DFT results

cubic NiTiSb (F-43m, no. 216)
functional: B3LYP
remark: in its own antiferromagnetic order
magnetic moment per atom: 0.00 μB per atom

fluorite-type CoSi2
functional: r2SCANh
formation energy per atom: -0.33 eV atom⁻¹
experiment: formation enthalpy = -103 kJ/mol

CsCl-type CoTi
functional: vdW-DF3-opt2
formation energy per atom: -0.42 eV atom⁻¹
experiment: formation enthalpy = -82.6 kJ/mol (298 K, direct synthesis calorimetry)

MnGeP2 chalcopyrite
functional: B3LYP
calculated electronic band gap: 2.28 eV

Ba2BiInS5 (Cmc21)
functional: vdW-DF3-opt2
formation energy per atom: -1.37 eV atom⁻¹

cubic BaF2 (Fm-3m)
functional: r2SCAN0
cell parameter a: 6.175 angstrom
experiment: a = 6.199 Å (fluorite)

skutterudite Ru4LaSb12
functional: revPBE+D3
cell parameter a: 9.223 angstrom
experiment: a = 9.278 Å (filled skutterudite)

tetragonal La5Si3 (I4/mcm, no. 140)
functional: B3LYP
mean atomic volume: 29.4 Å³ per atom
experiment: volume = 28.05 Å³/atom (diffraction)

kagome FeGe
functional: AM05
cell parameter a: 4.893 angstrom
c-axis lattice parameter: 3.977 angstrom
experiment: a = 4.997 Å (hexagonal)

EuBiW2O9 (Pnma)
functional: r2SCAN0
calculated electronic band gap: 4.18 eV

body-centered cubic Na
functional: HSE06
cell parameter a: 4.224 angstrom
experiment: a = 4.291 Å (bcc, 293 K)

B1 NaBr
functional: PBE0
high-frequency dielectric constant: 2.69
experiment: electronic permittivity = 2.59

empressite (AgTe)
functional: vdW-DF-cx
formation energy per atom: 0.00 eV atom⁻¹

monoclinic CuF2 (P21/c)
functional: MS2
mean atomic volume: 11.7 Å³ per atom
experiment: volume = 11.45 Å³/atom (diffraction)

rock-salt RbCl (Fm-3m), on the r2SCAN+rVV10 structure
functional: G0W0 from r2SCAN
calculated electronic band gap: 8.33 eV
experiment: band gap = 8.29 eV

PbFeO(BO3) (Pnma)
functional: r2SCAN
bulk modulus B_0: 68 GPa